First-principles data

Formula; Space group; Functional; Remark; Result; expt.
V-Ni-Al compound VNiAl; Cmcm, No. 63; r2SCAN meta-GGA; -; "largest atomic moment 0.89 μB; magnetisation 0.00 T; size of the spin polarisation at Fermi level 0.00 %; lead of parallel spins over the best other order -15 meV per magnetic atom"; -
lithium iron oxide LiFe8O12; P1, No. 1; r2SCAN+U; -; "largest atomic moment 3.94 μB; magnetisation 0.53 T; lead of parallel spins over the best other order -221 meV per magnetic atom"; -
alpha-MnS; Fm-3m; r2SCAN meta-GGA; -; "largest atomic moment 4.30 μB; magnetisation 0.00 T; lead of parallel spins over the best other order -116 meV per magnetic atom"; ordered moment 5 μB (α, for Mn, low temperature, neutron diffraction)
β-sodium manganese dioxide; -; r2SCAN+U; -; "largest atomic moment 3.31 μB; magnetisation 0.00 T; lead of parallel spins over the best other order -75 meV per magnetic atom"; NaMnO2 (C2/m): ordered moment 2.92 μB (for Mn, neutron powder diffraction)
florenskyite (FeTiP); -; r2SCAN meta-GGA; -; "largest atomic moment 2.05 μB; magnetisation 0.00 T; size of the spin polarisation at Fermi level 0.00 %; lead of parallel spins over the best other order -52 meV per magnetic atom"; -
vanadium telluride VTe5; Cmcm, No. 63; r2SCAN meta-GGA; -; "largest atomic moment 1.65 μB; magnetisation 0.00 T; size of the spin polarisation at Fermi level 0.00 %; lead of parallel spins over the best other order -11 meV per magnetic atom"; -
pyrophanite (MnTiO3); R-3; HSE06 hybrid DFT; -; "largest atomic moment 4.17 μB; magnetisation 0.00 T; lead of parallel spins over the best other order -39 meV per magnetic atom"; ordered moment 4.55 μB (I, for Mn, neutron diffraction)
lithium nickel oxide Li3NiO3; Pnnm, No. 58; r2SCAN+U; the magnetic order is undecided; "largest atomic moment 0.92 μB; magnetisation 0.17 T; lead of parallel spins over the best other order -1 meV per magnetic atom"; -
K2Cu(SO4)2·6H2O; P21/c; r2SCAN+U+rVV10; the magnetic order is undecided; "largest atomic moment 0.78 μB; magnetisation 0.04 T; lead of parallel spins over the best other order 0.0 meV per magnetic atom"; -
Mn-Ti-Ga compound Mn2TiGa; P4/mmm, No. 123; r2SCAN meta-GGA; -; "largest atomic moment 2.63 μB; magnetisation 0.76 T; size of the spin polarisation at Fermi level 23 %"; -
CrVO4; Cmmm; r2SCAN+U; -; "largest atomic moment 2.21 μB; magnetisation 0.60 T; size of the spin polarisation at Fermi level 100 %; lead of parallel spins over the best other order 17 meV per magnetic atom"; CrVO4 (Cmcm): ordered moment 2.1 μB (powder, for Cr, 4.2 K, low-resolution neutron diffraction)
potassium manganese oxide KMn3O6; C2/m, No. 12; r2SCAN+U; -; "largest atomic moment 3.37 μB; magnetisation 0.00 T; lead of parallel spins over the best other order -9 meV per magnetic atom"; -
Mg2VO3; P-3m1; r2SCAN+U; -; "largest atomic moment 2.18 μB; magnetisation 0.00 T; lead of parallel spins over the best other order -272.2 meV per magnetic atom"; -
vanadium chromium carbide V2Cr2C3; C2/m, No. 12; r2SCAN meta-GGA; -; "largest atomic moment 1.39 μB; magnetisation 0.00 T; size of the spin polarisation at Fermi level 0.00 %; lead of parallel spins over the best other order -46 meV per magnetic atom"; -
manganese titanium oxide Mn2Ti3O8; P4332, No. 212; HSE06 hybrid DFT; -; "largest atomic moment 4.06 μB; magnetisation 0.00 T; lead of parallel spins over the best other order -10 meV per magnetic atom"; -
nickel osmium oxide NiOsO4; Cmmm, No. 65; r2SCAN+U; -; "largest atomic moment 1.63 μB; magnetisation 0.00 T; lead of parallel spins over the best other order -28 meV per magnetic atom"; -
trimanganese silicide; I4/mmm, No. 139; r2SCAN meta-GGA; -; "largest atomic moment 3.33 μB; magnetisation 0.26 T; size of the spin polarisation at Fermi level 77 %; lead of parallel spins over the best other order -159 meV per magnetic atom"; Mn3Si (Fm-3m): ordered moment 0.19 μB (single crystal, for Mn, single-crystal neutron diffraction)
gadolinium vanadium oxide GdV2O4; Pnma, No. 62; HSE06 hybrid DFT; -; "largest atomic moment 6.85 μB; magnetisation 0.00 T; lead of parallel spins over the best other order -51 meV per magnetic atom"; -
yttrium cobalt silicide YCo2Si; Pnma, No. 62; r2SCAN meta-GGA; -; "largest atomic moment 1.27 μB; magnetisation 0.00 T; size of the spin polarisation at Fermi level 0.00 %; lead of parallel spins over the best other order -8 meV per magnetic atom"; -
Mn-Al compound Mn5Al; Cmmm, No. 65; r2SCAN meta-GGA; the magnetic order is undecided; "largest atomic moment 3.68 μB; magnetisation 0.28 T; size of the spin polarisation at Fermi level 11 %"; -
Hf-Co-Ga compound Hf6CoGa2; P-62m, No. 189; r2SCAN meta-GGA; the magnetic order is undecided; "largest atomic moment 0.08 μB; magnetisation 0.02 T; size of the spin polarisation at Fermi level 13 %"; -
Gd-Co-Al-Sn compound Gd2CoAl4Sn2; I4/mmm, No. 139; r2SCAN meta-GGA; -; "largest atomic moment 7.14 μB; magnetisation 0.00 T; size of the spin polarisation at Fermi level 0.00 %; lead of parallel spins over the best other order -20 meV per magnetic atom"; -
Ba2NdCu3O6; P4/mmm; r2SCAN meta-GGA; 4f moments left out; "largest atomic moment 0.50 μB; magnetisation 0.00 T; size of the spin polarisation at Fermi level 0.00 %; lead of parallel spins over the best other order -61 meV per magnetic atom"; ordered moment 0.76 μB (for Nd, along c, 0 K)
HfFeAl; Cmcm; r2SCAN meta-GGA; -; "largest atomic moment 2.40 μB; magnetisation 0.36 T; size of the spin polarisation at Fermi level 5 %; lead of parallel spins over the best other order 6 meV per magnetic atom"; -